DFT results

| Crystal | Symmetry | Case | Functional | Remark | Result | experiment |
|---|---|---|---|---|---|---|
| Ag5Ge | R32 | - | PBEsol | - | volume 16.7 Å³ per atom | - |
| α-Al4SiC4 | - | - | LDA | - | calculated band gap 1.12 eV | band gap 2.5 eV (hexagonal wurtzite-type Al4SiC4, phase modulated spectroscopic ellipsometry) |
| L12 trinickel silicide | - | +1% biaxial strain in the (110) plane | MS2 | - | volume 10.4 Å³ per atom | - |
| B6P3BiSb2 | P3m1 | - | r2SCAN | - | density 5.546 g/cm³; mean distance to the nearest neighbour 2.070 Å; lattice constant a 3.503 Å; lattice constant c 17.20 Å; mean distance from the Bi site to its 4 nearest neighbours 2.264 Å | - |
| Hf2CrMn | Fm-3m | -2% uniaxial strain along [111] | r2SCAN | - | volume 16.5 Å³ per atom | - |
| Hf2TaCo9 | R-3m | +2.25% biaxial strain in the (0001) plane | r2SCAN | - | strain normal to the (0001) plane -1.665 % | - |
| Cs4Ag2AsBi | Amm2 | - | vdW-DF-cx | - | hole mass (harmonic mean over directions) 1.265 m_e | - |
| CoCu3 | Cmcm | spins up-down-up-down | PBEsol | - | density of states within about 0.4 eV of the Fermi level 1.209 states/eV per atom; largest spin moment on one atom 0.001 μB; energy relative to the parallel start 214.7 meV per Co atom | - |
| SnTiSSe3 | Pm | - | HSE06 | - | calculated band gap 0.00 eV | - |
| cubic double perovskite strontium aluminum niobate | - | -3% biaxial strain in the (001) plane | HSE06 | - | mean electron effective mass 0.83 electron masses | - |
| In8GaSi | P1 | - | WC | doubtful: it includes the strain energy of another functional's geometry | formation energy 0.09 eV per atom | - |
| Mg3Pd3P4 | P-43m | - | MACE-MPA-0 (machine-learned potential) | - | shear modulus (Hill average) 23.68 GPa; Young's modulus (Hill average) 65.12 GPa; elastic constant C11 114.8 GPa; elastic constant C12 72.82 GPa; elastic constant C44 25.68 GPa; Poisson's ratio (Hill average) 0.375 | - |
| Zr2GeSiO8 | I-4 | - | rigid-ion Morse (force field) | - | volume 10.2 Å³ per atom | - |
| CsKHgPb | Ama2 | - | r2SCAN | - | bulk modulus 12 GPa | - |
| Zr4AuCu | I422 | - | SevenNet-l3i5 (machine-learned potential) | - | formation energy -0.24 eV per atom | - |
| strontium molybdenum trioxide | Imma | +0.8% biaxial strain in the (001) plane | HSE06 | - | calculated band gap 0.00 eV | - |
| CdMg4S2Se3 | I-4m2 | - | r2SCAN | - | lowest optical phonon at the zone centre (negative if imaginary) 43.31 cm⁻¹ | - |
| TiPtGe | P4/nmm | +0.75% biaxial strain in the (001) plane | rMS-RPBEl | - | calculated band gap 0.00 eV | - |
| NbB3 | R-3m | - | r2SCAN | - | formation energy -0.52 eV per atom | - |
| cobalt monosilicide | C2/m | - | r2SCAN | - | mean distance from the Si site to its 6 nearest neighbours 2.334 Å | - |
| Ag2BiGaS4 | I-42m | - | r2SCAN | - | volume 24.6 Å³ per atom | - |
| Y2GaAl4Si | Amm2 | +1.5% biaxial strain in the (001) plane, other dimensions held | HSE06 | - | calculated band gap 0.00 eV | - |
| scandium oxide bromide | C2/m | on the lattice of ScOI | r²SCAN+D3(BJ) | doubtful | hole mass (harmonic mean over directions) 1.402 m_e | - |
| SnSTe | Cm | - | HSEsol | - | calculated band gap 0.00 eV | - |
| Li3VSe4 | Imm2 | - | PBEsol | - | density 3.288 g/cm³; mean distance to the nearest neighbour 2.363 Å; lattice constant a 6.917 Å; lattice constant b 9.368 Å; lattice constant c 12.09 Å; mean distance from the Li site to its first shell of neighbours 2.739 Å | - |
| Ni7Li3 | C2/m | - | PBEsol | - | density 6.823 g/cm³; mean distance to the nearest neighbour 2.393 Å; lattice constant a 12.32 Å; lattice constant b 3.534 Å; lattice constant c 4.881 Å; β of the conventional cell 98.59 ° | - |
| Ca2Pd3AgIn4 | P-4m2 | - | MACE-MPA-0 (machine-learned potential) | - | lowest optical phonon at the zone centre (negative if imaginary) 32.70 cm⁻¹ | - |
| Pb2SnHf3O9 | Cmmm | - | LDA | - | volume 13.5 Å³ per atom | - |
| Hf2MoSiC4 | P3m1 | P3m1 order with 10% unlike pairs | r2SCAN | - | density of states within about 0.4 eV of the Fermi level 0.248 states/eV per atom; energy relative to the P3m1 order with 40% unlike pairs 0.328 meV/atom | - |
| Ti3Ni4Ge4 | Immm | -1% biaxial strain in the (001) plane | r2SCAN | - | volume 13.5 Å³ per atom | - |
| ScAg5As | P4/mmm | +2% biaxial strain in the (001) plane | r2SCAN | - | strain normal to the (001) plane -2.850 % | - |
| NaB6C | Amm2 | - | PBEsol | - | hole mass (harmonic mean over directions) 0.545 m_e | - |